Computed values

Q: What does r²SCAN give for a neutral N vacancy (V_N) in Zr4C3N (space group Pm-3m) (32-atom supercell)?
A: The electronic DOS in a window of about ±0.4 eV centered on the Fermi energy is 0.221 states/eV per atom.

Q: What does PBEsol give for the (11-20) surface of PbSnO2 (space group R3m) (3.8 Å slab) (remark: doubtful: it includes the strain energy of another functional's geometry)?
A: The surface energy γ is 0.0 J/m^2.

Task: estimate the LDA result for the (010) surface of Pt2GeSi (space group Pmc21) (6.1 Å film).
Answer: vacuum work function 5.0 eV

Task: estimate the PBE+D3(BJ) result for AuHg3S2 (space group Pmma).
Answer: theoretical density 10.08 g/cm3, average nearest-neighbor distance 2.524 Å, lattice parameter a 6.689 Å, lattice parameter b 7.984 Å, lattice parameter c 5.325 Å and mean interatomic distance between sulfur and its 2 nearest neighbouring atoms 2.392 Å

Q: What does PBE give for the (100) surface of ordered Mo0.5W0.5Si2 (space group P4/nmm) (6.4 Å slab)?
A: The vacuum work function is 4.8 eV.

Q: What does PBE give for the (010) surface of Sc2TiSiO7 (space group Cm) (4.4 Å slab)?
A: The EA is 2.2 eV.

Q: What does GLLB-SC give for ZnF2 (zinc(II) fluoride) (space group P6_222)?
A: The direction-averaged hole mass m_h (harmonic mean) is 2.238 m_0.

Q: What does MACE-MPA-0 (machine-learned potential) give for an atomically thin sheet of MoW3Se2Te6?
A: The mixing enthalpy ΔH_mix with respect to W2SeTe3 and Mo2SeTe3 in the same 2D structure is 6.073 meV per atom.

Task: estimate the revPBE result for BaMg4Y (space group P-6m2).
Answer: electronic DOS in a window of about ±0.4 eV centered on the Fermi energy 0.921 states/eV per atom

Q: What does r²SCAN give for the (11-20) surface of HgZnSSe (space group R3m) (16.3 Å film)?
A: The calculated E_gap is 1.2 eV.

Task: estimate the PBE result for the (11-20) surface of ordered Cs0.5Na0.5F (space group R-3m) (9.5 Å slab).
Answer: calculated E_gap 4.4 eV

Task: estimate the r²SCAN result for the (010) surface of PtSeTe (space group Cm) (3.9 Å slab).
Answer: electronic DOS in a window of about ±0.2 eV centered on the Fermi energy 0.343 states/eV per atom

Q: What does SevenNet-0+D3(BJ) (machine-learned potential) give for Bi2ScSbSe2Te4 (space group Pm)?
A: The E_f is -0.5 eV atom⁻¹.

Task: estimate the HSE03 result for Pb2SeTe (space group R-3m).
Answer: calculated direct gap E_g,dir 0.665 eV
Measurements on PbSe0.5Te0.5 (alloy, Fm-3m) find a band gap of 0.3 eV (300 K, optical gap).

Task: estimate the PBEsol result for a B-for-C substitution (B_C) in TiTaC2 (space group R-3m) (1 in every 14 substituted).
Answer: substitution energy E_sub 0.5 eV

Task: estimate the HSE06@PBE result for AlIn3Ga4O12 (space group P-3m1).
Answer: calculated E_gap 3.1 eV

Q: What does PBEsol give for a Ga-for-Pt substitution (Ga_Pt) (site 1 of 2) in Fe4CoPt2Ni (space group Amm2) (12.5% Ga doping)?
A: The lattice parameter a is 4.176 Å, the lattice parameter b is 5.139 Å, the lattice parameter c is 8.951 Å, the average nearest-neighbor distance at the 12-coordinate dopant site is 2.566 Å and the lattice volume change on a per-atom basis is -0.901 %.

Q: What does HSE06 give for a substitutional P dopant (P_Si) (site 2 of 4) in Si (elemental silicon) (space group I-43m) (4.35% P doping) (remark: doubtful)?
A: The cell spin magnetic moment is 0.000 μB and the highest spin magnetic moment among all atomic sites is 0.000 μB.

Q: What does r²SCAN give for an As-for-Se substitution (As_Se) (site 1 of 2) in Cd3Se2Te (space group P3m1) (1 in every 18 substituted)?
A: The calculated widest gap in the density of states around E_F is 0.677 eV and the calculated occupied-unoccupied gap is 0.000 eV.

Q: What does EAM (force field) give for NiCu (space group P-6m2)?
A: The cell volume per atom is 12 Å³ per atom.

Q: What does LDA give for SnBiSbTe4 (space group R3m) (remark: doubtful: it includes the strain energy of another functional's geometry)?
A: The E_f is -0.2 eV atom⁻¹.

Task: estimate the r²SCAN result for ordered Hg0.5Zn0.5S (space group P6_3mc).
Answer: lattice parameter a 3.968 Å, lattice parameter c 13.26 Å, theoretical density 6.062 g/cm3, average nearest-neighbor distance 2.388 Å and smallest interatomic separation 2.319 Å

Task: estimate the rev-vdW-DF2 result for the neutral H interstitial (H_i) in ordered Ge0.125Si0.875 (space group Pm) (32-atom supercell).
Answer: calculated widest gap in the density of states around E_F 0.399 eV and calculated occupied-unoccupied gap 0.000 eV

Task: estimate the r²SCAN+D3(BJ) result for Zn3Si2GeN6 (space group P31m).
Answer: calculated direct gap E_g,dir 0.289 eV

Q: What does PBEsol give for the (100) surface of TaSiAs (space group P4/nmm) (7.0 Å film)?
A: The vacuum work function is 4.6 eV.

Task: estimate the HSE06@PBE result for an atomically thin sheet of InGaSSe (space group R3m) (3L).
Answer: calculated direct gap E_g,dir 1.634 eV

Q: What does LDA give for In2AlN2P (space group Cm)?
A: The E_f is -0.4 eV atom⁻¹.

Q: What does PBE give for ordered SnAs0.25P0.75 (space group Pm-3m)?
A: The bulk modulus B_0 is 71 GPa.

Q: What does SevenNet-0+D3(BJ) (machine-learned potential) give for Ga2Al2Sb3As (space group Cm)?
A: The E_f is -0.2 eV atom⁻¹.

Q: What does PBEsol give for an atomically thin sheet of HfPt3S3Se5 (remark: doubtful)?
A: The ionisation energy is 5.3 eV.

Task: estimate the CHGNet 0.3.0+D3(BJ) (machine-learned potential) result for the (100) surface of HfSiSe (hafnium silicon selenide) (space group P4/nmm) (7.1 Å slab).
Answer: surface energy γ 1.4 J/m^2

Task: estimate the PBE+D3(BJ) result for Pt3Se4S2 (space group R3).
Answer: E_f -0.4 eV atom⁻¹